Q: What does DFT-LDA give for a V_Zn[0] center in zinc tin nitride [R3m] (28-atom simulation cell) (remark: doubtful)?
A: The net spin magnetisation per cell is 1.901 μB.

Q: What does DFT (PBE) give for the (11-20) facet of CrAuS2 [R-3m] (slab thickness = 5.3 Å)?
A: The net magnetization is 0.75 μ_B/atom.

Task: estimate the r2SCAN meta-GGA result for a V_Ta[0] center (site 1 of 2) in ordered Ta0.75Nb0.25N [Cmm2] (32-atom cell, μi = μi(pure element)).
Answer: E_f 3.78 eV

Q: What does WC give for the (010) facet of Ta3CN2 [Amm2] (slab thickness = 18.3 Å)?
A: The DOS near EF (about ±0.2 eV) is 0.346 states/eV per atom.

Q: What does PET-OMAD-S (machine-learned potential) give for Ca2Si2As3Br3 [Cm] (remark: without LO-TO splitting)?
A: The top zone-centre optical mode is 402 1/cm.

Task: estimate the DFT (PBE) result for ordered ZnS0.6Se0.4 [R3m].
Answer: theoretical lowest direct bandgap 1.534 eV

Task: estimate the HSE06 hybrid DFT result for B1 magnesium oxide.
Answer: theoretical VBM–CBM gap 6.21 eV
When it is measured, the band gap is 7.67 eV (ground-state structure, not zinc-blende).

Task: estimate the MACE-MPA-0 (machine-learned potential) result for P substituting for N (site 2 of 2) in Nb4CN2 [I-4m2] (1 in 10).
Answer: energy of substitution 1.78 eV

Task: estimate the rev-vdW-DF2 result for NiGa2S4 [P-3m1].
Answer: mean atomic volume 19.4 A^3/atom

Task: estimate the MACE-MPA-0 (machine-learned potential) result for Au2CaO4 [I4_1/a].
Answer: mean atomic volume 13.6 A^3/atom
Measurements on it find a volume of 12.86 Å³/atom (diffraction).

Q: What does r2SCAN+D3(BJ) give for a Ge_Ga center in gallium(II) sulfide [R-3m] (biaxial ε∥ = +2.4% on (0001), doping level 1/14) (remark: doubtful: it includes the strain energy of another functional's geometry)?
A: The energy of substitution is 2.20 eV.

Task: estimate the rVV10 result for Ge2SeS [Pm].
Answer: crystallographic density Dx 4.545 g/cm³, avg. NN distance rNN 2.581 Å, mean nearest-neighbour (NN) distance of sulfur for a coordination number of 3 2.558 Å and mean nearest-neighbour (NN) distance of selenium for a coordination number of 3 2.707 Å

Q: What does SCAN give for InAlB2N4 [Cm]?
A: The electron band mass is 0.31 m₀.

Q: What does LDA (VWN) give for the (110) facet of GaAg2Li [Fm-3m] (slab thickness = 9.0 Å) (remark: doubtful: it includes the strain energy of another functional's geometry)?
A: The surface energy is 1.01 J/m2.

Q: What does DFT-LDA give for Cd substituting for In in In2S3 [R-3c] (1 in 12)?
A: The energy of substitution is 1.41 eV.

Task: estimate the DFT (PBEsol) result for the (11-20) facet of layered MoLiO2 [R-3m] (slab thickness = 4.1 Å).
Answer: DOS near EF (about ±0.2 eV) 0.494 states/eV per atom

Q: What does DFT (PBEsol) give for a (001) film of NiSi (about 8 Å thick)?
A: The workfunction is 4.57 eV.

Q: What does DFT (PBEsol) give for a N_O center (next to 6 Mg) in ordered Mg0.75Zn0.25O [Pm-3m] (1-in-16 replacement) (remark: doubtful: the moment doesn't fit the electron count, so bands are partly filled on this k-mesh)?
A: The net spin magnetisation per cell is 0.814 μB and the maximum atom-resolved spin moment is 0.344 μB.

Task: estimate the DFT (PBEsol) result for Nb substituting for Ti in tetragonal PbTiO3 [P4mm] (under +2% of biaxial strain in the (001) plane, 1 in 8).
Answer: lattice parameter a 3.952 Å, c 4.041 Å, mean dopant-site bond length (CN = 6) 2.007 Å and relative change in volume per atom 0.219 %

Task: estimate the DFT (PBE) result for PdPb2 [I4/mcm].
Answer: lattice parameter a 7.012 Å, c 5.935 Å, crystallographic density Dx 11.85 g/cm³, avg. NN distance rNN 3.000 Å and minimum distance between any two atoms 2.967 Å
When it is measured, a = 6.863, c = 5.84 Å (powder XRD).

Q: What does DFT-LDA give for a Ru_Nb center in lithium hexafluoroniobate [R-3] (1-in-4 replacement) (remark: doubtful: it relaxed to a cell whose proportions differ from the given one's by over 8%)?
A: The net spin magnetisation per cell is 3 μB and the maximum atom-resolved spin moment is 1.920 μB.

Task: estimate the r2SCAN+rVV10 result for ordered RuCl1.5Br1.5 [Amm2] (remark: doubtful: it includes the strain energy of another functional's geometry).
Answer: formation enthalpy -0.70 eV per atom

Q: What does RPBE give for a (10-10)-oriented film of BiRh (t ≈ 7 Å, outermost Bi atoms replaced with Mg) (remark: doubtful)?
A: The DOS near EF (about ±0.2 eV) is 0.590 states/eV per atom.

Q: What does PBEsol+D3 give for a H_i[0] center in zinc telluride [I-4m2] ((001)-oriented, in-plane biaxial strain of +1.6%, supercell size 32 atoms)?
A: The net spin magnetisation per cell is 1 μB and the maximum atom-resolved spin moment is 0.414 μB.